Within DFT-PBEsol, Rh10SnPb in C2/m (-2% uniaxial strain along [100]) is found to have an electronic DOS in a window of about ±0.4 eV centered on the Fermi energy of 1.218 states/eV per atom, an E(ε) − E(0) of 3.951 meV/atom and a stress along the uniaxial loading direction (positive for tension) of -4.374 GPa.

Within HISS, LaZnGe in P4/nmm, #129 is found to have an electronic DOS in a window of about ±0.2 eV centered on the Fermi energy of 0.765 states/eV per atom.

ScSbSe3 in P21/m, #11 (+1% uniaxial strain along [100]) was studied in rVV10, where its E(ε) − E(0) equals 0.552 meV/atom and its stress along the uniaxial loading direction (positive for tension) equals 0.651 GPa.

Within PET-MAD-S 1.6 (machine-learned potential), Pd4AuCu in P4/mmm, #123 is found to have a K_0 of 160 GPa.

Within DFT (LDA), HfZr2Ti3Al6 in C2/m, #12 (remark: doubtful: it includes the strain energy of another functional's geometry) is found to have a mixing energy relative to HfTiAl2 and ZrTiAl2 in the P4/mmm structure of 0.150 meV/atom.

Within DFT-PBEsol, CaAg5In in I-4m2, #119 (remark: without LO-TO splitting) is found to have an ω_max(Γ) of 211 cm⁻¹.

Within DFT-PBEsol, KYIn2Cl6 in R3 is found to have a static k value of 12.2.

Na3InI2Cl4 in P-1, #2 (+2% biaxial strain in the (001) plane) was studied in DFT-HSE06, where its calculated energy band gap equals 3.09 eV.

Pd in Fm-3m, #225 (+1.6% biaxial strain in the (110) plane, other dimensions held) was studied in PET-OMat-S (machine-learned potential), where its E(ε) − E(0) equals 8.252 meV/atom and its average in-plane stress (tensile positive) equals 5.160 GPa.

Within PBEsol+SOC, BaNi2Pb2O7 in I4/mmm (remark: not the ground state) is found to have a total magnetic moment per atom of 0.31 μB per atom.

Within optPBE-vdW, PdGeS4 in P2/m (at 4 GPa) is found to have a mean atomic volume of 18.6 Å3/atom.

Ni2Ge in P63/mmc, #194 (-0.5% biaxial strain in the (11-20) plane) was studied in DFT-PBEsol, where its mean atomic volume equals 11.4 Å3/atom.

Within MS-PBEl, ordered MgZn0.25Cd0.75Al in P-43m, #215 is found to have a calculated energy band gap of 0.00 eV.

SnPbGe3Si3 in Pm, #6 (+1.6% biaxial strain in the (001) plane) was studied in DFT-PBEsol, where its lowest q = 0 optical phonon frequency ν_opt (minus sign if imaginary) equals 38.59 cm⁻¹.

Within Tersoff (force field), zinc blende Si0.5Ge0.5 in F-43m, #216 (+1% biaxial strain in the (110) plane) is found to have an E(ε) − E(0) of 2.485 meV/atom and an average in-plane stress (tensile positive) of 1.842 GPa.

Within DFT-r2SCAN, ordered Ga0.4Al0.6N in Imm2, #44 (at 20 GPa) is found to have a calculated E_g (direct) of 4.017 eV. Experimentally, Ga0.4Al0.6N (alloy, P63mc) has a band gap of 5.0 eV (film, 10 K, band-edge photoluminescence peak).